When Pd3In (space group #194) is calculated with DFT-r2SCAN, the heat of formation is -0.48 eV/atom. In experiments on Pd3In (I4/mmm), the formation enthalpy is -212.6 kJ/mol (powder, 320 K, liquid-tin solution calorimetry).